AlBN2 in Cm
functional: DFT (PBEsol)
E_form: -1.01 eV per atom

Ge2SbInTe5 in P3m1
functional: HSEsol
calculated lowest direct band-gap energy E_dir: 0.873 eV

Sr2ZnS3 (strontium zinc sulfide) in No. 62, (001) in-plane biaxial strain of +2.4%
functional: AM05
calculated band gap: 2.34 eV

InBAs2 in No. 115
functional: PET-OMat-S (machine-learned potential)
cell volume per atom: 20.9 Å^3/atom

GeSi3O8 in No. 149
functional: DFT (PBE)
E_form: -2.50 eV per atom

PbSnI4 (lead tin iodide) in No. 166, (0001) in-plane biaxial strain of +1.5%
functional: hybrid DFT (HSE06)
calculated band gap: 2.52 eV

Ta-W compound TaW in No. 65
functional: DFT (PBEsol)
cell volume per atom: 16.5 Å^3/atom

Si3Sb4 in No. 220
functional: PET-MAD-S 1.6 (machine-learned potential)
G_H: 14.68 GPa
Young's modulus (Voigt–Reuss–Hill average): 38.92 GPa
elastic modulus C11: 43.98 GPa
elastic modulus C12: 33.91 GPa
elastic modulus C44: 28.94 GPa

titania in No. 137
functional: rSCAN
calculated lowest direct band-gap energy E_dir: 2.870 eV
measured: TiO2 (anatase, I41/amd): smallest direct gap = 3.5 eV

Na3AgS2 (sodium silver sulfide) in No. 72
functional: RPBE
calculated band gap: 2.22 eV

YScAl2N4 (yttrium scandium aluminum nitride) in No. 25, -4.5% [100] uniaxial strain, lateral dimensions fixed
functional: r²SCAN+rVV10
m_e*: 0.35 mₑ

Cu4CdMgSi2Se8 in No. 6, (001) in-plane biaxial strain of +2%
functional: DFT (PBEsol)
a-axis length: 6.633 Å
lattice constant b: 8.115 Å
cell parameter along the c axis: 6.619 Å
mass per unit volume: 5.028 g/cm3
average distance from each atom to its closest neighbor: 2.374 Å
shortest center-to-vertex distance in the Cd coordination polyhedron: 2.637 Å

Mg3Cd2ZnSe6 in P1, P1 order with 60% unlike pairs
functional: GLLB-SC
m_e*: 0.18 mₑ

monoclinic digallium triselenide
functional: DFT (PBEsol)
a-axis length: 6.664 Å
lattice constant b: 11.66 Å
cell parameter along the c axis: 6.653 Å
mass per unit volume: 5.109 g/cm3
average distance from each atom to its closest neighbor: 2.400 Å
β angle of the conventional unit cell: 108.9 °
measured: a = 6.66 Å (diffraction structure determination, on the paper's own axes)

W-Co compound WCo in No. 187
functional: DFT (LDA)
E_form: 0.18 eV per atom

TaNb4N5 (tantalum niobium nitride) in No. 8, -1% strain applied along the [001] axis
functional: PET-MAD-S 1.6 (machine-learned potential)
cell volume per atom: 10.8 Å^3/atom

PbGe3Se4 in Pm, +1.5% biaxial strain in the (001) plane
functional: GW (G0W0@PBE)
calculated band gap: 1.06 eV

Hf6BSnSi in P-6, on the lattice of Ti6BSnSi
functional: DFT (PBEsol)
average distance from each atom to its closest neighbor: 2.506 Å
Hf-site bond distance averaged over the first neighbor shell: 2.764 Å

InAlAsBi in No. 156
functional: optB88-vdW
calculated band gap: 0.00 eV

MgPbO3 (magnesium lead oxide) in No. 161, under 5 GPa
functional: hybrid DFT (HSE06)
calculated lowest direct band-gap energy E_dir: 2.262 eV

C5Si in No. 156, (0001) in-plane biaxial strain of -0.75%
functional: DFT (PBEsol)
cell volume per atom: 7.1 Å^3/atom

In4AlP5 in R3m, -1% uniaxial strain along [0001]
functional: DFT (PBEsol)
harmonic mean of the directional hole effective masses: 0.178 mₑ
strain energy E_s: 0.884 meV atom⁻¹
σ (uniaxial, tension positive): -1.142 GPa

InSb in P4/mmm, started as P4/mmm
functional: DFT (PBEsol)
E_form: 0.08 eV per atom
measured: InSb (F-43m): formation enthalpy = -30.5 kJ/mol, or -0.158 eV/atom

Ti4C3N in No. 221
functional: PW91
cell volume per atom: 10.0 Å^3/atom

sodium indate in No. 166, (0001) in-plane biaxial strain of +2.4%
functional: DFT (PBE)
a-axis length: 3.365 Å
cell parameter along the c axis: 16.39 Å
mass per unit volume: 5.266 g/cm3
average distance from each atom to its closest neighbor: 2.320 Å
shortest center-to-vertex distance in the O coordination polyhedron: 2.260 Å
longest O bond length in the first coordination shell: 2.501 Å
measured: unstrained NaInO2 (CsCl2I type, R-3m): a = 3.235, c = 16.35 Å

tetragonal germania
functional: HSE06@PBE
calculated band gap: 3.41 eV
measured: band gap = 4.6 eV (rutile)

niobium(V) oxide in No. 139
functional: SevenNet-l3i5 (machine-learned potential)
cell volume per atom: 19.7 Å^3/atom
measured: Nb2O5 (C2/c): volume = 11.91 Å³/atom (diffraction)

Zn2GaIn3O8 (zinc gallium indium oxide) in No. 166, (0001) in-plane biaxial strain of +1.2%
functional: DFT (PBEsol)
cell volume per atom: 12.2 Å^3/atom

TiAl3N4 (titanium aluminum nitride) in No. 221
functional: DFT (PBEsol)
remark: doubtful: it includes the strain energy of another functional's geometry
E_form: -1.61 eV per atom

Hf2SSe3, sheet
functional: DFT (PBE)
IP: 5.69 eV

ZrSnTe4 (zirconium tin telluride) in No. 164
functional: r²SCAN+D3(BJ)
lowest ω_opt(Γ) (< 0 if imaginary): 19.61 cm-1

BaAl2PbO6 (barium aluminum lead oxide) in No. 155
functional: DFT (PBE)
E_form: -2.17 eV per atom